Simulation summary

At the rVV10 level, an Au substitutional on Pb (AuPb) in molybdomenite (lead(II) selenite) (1 in 6) shows an a of 4.411 Å, a lattice constant b of 5.565 Å, a c of 6.914 Å, a ⟨d⟩ from the doped site to its 9 NNs of 2.832 Å and a change in average atomic volume of 0.305 %.

At the r2SCAN meta-GGA level, a Ta substitutional on Ti (TaTi) in rhombohedral TiCrC2 in #166 (1 in 7) shows an a of 2.973 Å, a c of 14.49 Å, a ⟨d⟩ from the doped site to its 6 NNs of 2.162 Å and a change in average atomic volume of 1.353 %.

At the DFT (PBE) level, a vanadium substitutional on Si (site 3 of 4) in orthorhombic ordered Sn0.1875Si0.3125Ge0.5 in #25 (1 in 10) shows an a of 4.112 Å, a lattice constant b of 8.179 Å, a c of 11.84 Å, a ⟨d⟩ from the doped site to its 4 NNs of 2.476 Å and a change in average atomic volume of 0.432 %.

At the r2SCAN meta-GGA level, La substituting for Th (8-fold site) in Th5Bi3 in P63/mcm (1 in 20) shows an a of 9.567 Å, a c of 6.527 Å, a ⟨d⟩ from the doped site to its 8 NNs of 3.354 Å and a change in average atomic volume of -0.077 %.

According to DFT (PBE), a sheet of Bi2Br3I3 has an a of 7.595 Å, a lattice constant b of 13.18 Å, an avg. NN distance r_NN of 2.973 Å, a z_max − z_min of the atomic positions of 3.778 Å and a mean separation ⟨d⟩ between bromine and its 2 closest neighbors of 2.920 Å.

At the DFT (PBEsol) level, tetragonal ordered Mg0.5Zn0.5O in #123 shows an a of 3.004 Å, a c of 4.238 Å, a density ρ of 5.284 g/cm3, an avg. NN distance r_NN of 2.119 Å and a smallest interatomic separation of 2.119 Å.

At the r2SCAN meta-GGA level, a Ca substitutional on Sc (CaSc) (site 2 of 2) in monoclinic Sc4Y3N7 in #12 (8.33% Ca) shows an a of 11.01 Å, a lattice constant b of 3.333 Å, a c of 9.959 Å, a ⟨d⟩ from the doped site to its 6 NNs of 2.437 Å and a change in average atomic volume of 1.232 %.

Measurements on LiMnVO4 (Cmcm) find a = 5.764, b = 8.742, c = 6.363 Å (297 K, diffraction, on the paper's own axes). At the r2SCAN meta-GGA level, orthorhombic LiMnVO4 in #63 (remark: not the ground state) shows an a of 5.751 Å, a lattice constant b of 8.622 Å and a c of 6.296 Å.

According to DFT (PBEsol), a Pt substitutional on Ag (PtAg) (site 2 of 4) in monoclinic silver aluminum ditelluride (AgAlTe2) in #6 (1 in 8) has an a of 7.414 Å, a lattice constant b of 7.776 Å, a c of 7.421 Å, a ⟨d⟩ from the doped site to its 5 NNs of 2.604 Å and a change in average atomic volume of -0.827 %.

At the DFT (PBE) level, a Si substitutional on Al (SiAl) in rhombohedral CdInAlO4 in #160 (1 in 4) shows an a of 3.350 Å, a c of 27.30 Å, a ⟨d⟩ from the doped site to its 5 NNs of 1.782 Å and a change in average atomic volume of 0.049 %.

At the DFT (PBE) level, Pb substituting for Ga (site 1 of 3) in InGa3Al2As6 in P3m1 (1 in 12) shows an a of 4.151 Å, a c of 20.26 Å, a ⟨d⟩ from the doped site to its 4 NNs of 2.754 Å and a change in average atomic volume of 1.997 %.

In experiments on Ta2N3 (Pnma), a = 8.18, b = 2.968, c = 8.147 Å (powder X-ray diffraction, on the paper's own axes). According to DFT (PBEsol), η-Ta2N3 in #62 has an a of 8.170 Å, a lattice constant b of 2.976 Å, a c of 8.095 Å, a density ρ of 13.63 g/cm3, an avg. NN distance r_NN of 2.118 Å and a smallest interatomic separation of 2.085 Å.

According to r2SCAN meta-GGA, hexagonal Cs3AgO in #194 has an a of 8.089 Å, a c of 7.196 Å, a density ρ of 4.256 g/cm3, an avg. NN distance r_NN of 3.073 Å and a mean separation ⟨d⟩ between silver and its 12 closest neighbors of 4.210 Å.

According to PBE+D3(BJ), AsPI6 in R3 has an a of 7.012 Å.

According to DFT (PBEsol), a Re substitutional on Nb (ReNb) in rhombohedral Li2NbBiO6 in #146 (1 in 4) has an a of 5.367 Å, a c of 14.22 Å, a ⟨d⟩ from the doped site to its 6 NNs of 1.914 Å and a change in average atomic volume of 1.427 %.

At the DFT (PBE) level, a (100) film of IrO2 (about 11 Å thick) shows an a of 3.180 Å, a lattice constant b of 4.529 Å, an avg. NN distance r_NN of 1.968 Å and a z_max − z_min of the atomic positions of 11.01 Å.